DFT results

When TiTa₂NbC₄ (space group No. 8) (-1.5% (010) biaxial strain) is calculated with DFT-PBEsol, the average DOS within approximately ±0.2 eV of the Fermi level is 0.311 states/eV per atom, the strain energy E_s is 10.92 meV/atom and the ⟨σ_∥⟩ (tension positive) is -10.69 GPa.

We ran GFN1-xTB (tight binding) on a two-dimensional (2D) nanosheet of W₂MoS₆ (in-plane uniaxial ε = +2.4%, ⊥ shortest lattice translation, other dimensions kept constant) and found that its computed smallest direct gap is 1.692 eV.

When Cd₈SSe₄Te₃ (space group No. 156) (+1% (0001) biaxial strain) is calculated with DFT-PBE, the strain energy E_s is 1.101 meV/atom and the ⟨σ_∥⟩ (tension positive) is 0.691 GPa.

When TiNbCu₄Al₂ (space group No. 123) is calculated with DFT-PBEsol (remark: doubtful: it includes the strain energy of another functional's geometry), the ΔH_f is -0.19 eV atom⁻¹.

We ran B3PW91 on w-BN (space group P63mc) and found that its computed bandgap energy is 7.03 eV. Experiment gives BN (phase not stated) a band gap of 6.4 eV (300 K, indirect).

When KLiTaNbO₆ (space group No. 146) is calculated with HSEsol, the computed smallest direct gap is 4.151 eV.

When beta-silicon nitride is calculated with HSE06@PBE, the computed smallest direct gap is 5.963 eV. In the lab, Si3N4 (Fd-3m) shows a band gap of 5.05 eV.

When GST124 (space group No. 160) is calculated with DFT (LDA), the computed smallest direct gap is 0.254 eV.

We ran SevenNet-0 (machine-learned potential) on Al₇P₃As₂Sb₂ (space group No. 160) and found that its softest optical mode frequency at q = 0 (negative if unstable) is 27.58 cm-1.

We ran GFN1-xTB (tight binding) on Al2PAs (space group R3m) (+0.75% uniaxial strain along [11-20]) and found that its V/N is 21.5 Å^3/atom.

We ran DFT-r2SCAN on La₂CuS₄ (space group No. 139) and found that its average DOS within approximately ±0.2 eV of the Fermi level is 0.170 states/eV per atom.

We ran DFT-PBEsol on Hf5MoC4 (space group P-3m1) and found that its cell parameter a is 3.225 Å, its cell parameter along the c axis is 15.96 Å, its theoretical density is 11.97 g/cm^3, its mean nearest-neighbor separation is 2.201 Å, its shortest C–neighbor distance in the first coordination shell is 2.174 Å and its largest C–ligand distance in the first coordination shell is 2.318 Å.